{"compound": "ordered Sn0.25Si0.75O2", "space_group": "Immm, no. 71", "method": "LDA", "remark": "doubtful: it includes the strain energy of another functional's geometry", "formation energy from the elements [eV/atom]": -2.69}
{"compound": "AlN3ScY", "space_group": "P3m1, no. 156", "method": "PBEsol", "bulk modulus [GPa]": 203}
{"compound": "ordered Sn0.5Ge0.5O2", "space_group": "Cmmm, no. 65", "system": "ε_[100] = +3%, uniaxial", "method": "rigid-ion Morse (force field)", "remark": "without LO-TO splitting", "highest-frequency Γ mode without LO–TO splitting [cm⁻¹]": 898}
{"compound": "KYS2", "space_group": "R-3m", "method": "PBEsol", "hole eff. mass (directional harmonic avg.) [m_e]": 0.539}
{"compound": "GeBiSbTe4", "system": "sheet, +3% biaxial strain in its plane", "method": "WC", "remark": "doubtful", "electron affinity χ [eV]": 4.74}
{"compound": "ordered Zr0.75Hf0.25O2", "space_group": "P-4m2, no. 115", "system": "under biaxial strain of +2% in the (001) plane", "method": "PBE", "theoretical energy band gap [eV]": 3.73}
{"compound": "MoSSe", "system": "2D sheet, -1.5% in-plane uniaxial strain perpendicular to the shortest lattice vector", "method": "PBEsol", "hole eff. mass (directional harmonic avg.) [m_e]": 0.684, "elastic strain energy [meV atom⁻¹]": 2.835, "2D uniaxial stress σ (positive in tension) [N/m]": -1.929}
{"compound": "N2TaZr", "space_group": "R-3m, no. 166", "system": "at 6 gigapascals", "method": "BLYP", "V/N [A^3/atom]": 11.6}
{"compound": "Ge3C", "space_group": "P2/m", "method": "PBEsol", "theoretical energy band gap [eV]": 0.00}
{"compound": "rocksalt ClCs", "system": "+2% (001) biaxial strain, out-of-plane dimension fixed", "lab value": "unstrained ClCs (ClCs type, Pm-3m): band gap 8.3 eV (mostly low-temperature values)", "method": "GW (G0W0 from PBE)", "theoretical energy band gap [eV]": 7.50}
{"compound": "CaCd4Sb4Ti", "space_group": "P2/m, no. 10", "method": "MACE-MPA-0 (machine-learned potential)", "V/N [A^3/atom]": 27.1}
{"compound": "MgCdCo2O4", "space_group": "R3m", "method": "PBEsol", "net magnetization [μB per atom]": 0.73}
{"compound": "BePS4Y3", "space_group": "P-43m, no. 215", "system": "under biaxial strain of -1.5% in the (001) plane", "method": "PBE", "theoretical min. direct gap [eV]": 1.632}
{"compound": "LaScNb2O8", "space_group": "I-4", "system": "+1.5% uniaxial strain along [001]", "method": "PBEsol", "theoretical energy band gap [eV]": 3.46}
{"compound": "wurtzite AlSb", "space_group": "P63mc", "system": "-0.5% biaxial strain in the (11-20) plane", "lab value": "unstrained AlSb (F-43m): smallest direct gap 2.39 eV (extrapolated to 0 K)", "method": "HSE06", "theoretical min. direct gap [eV]": 1.446}
{"compound": "AlGaIn2O6", "space_group": "P-6m2, no. 187", "method": "PBE+D4", "remark": "doubtful", "hole eff. mass (directional harmonic avg.) [m_e]": 1.934}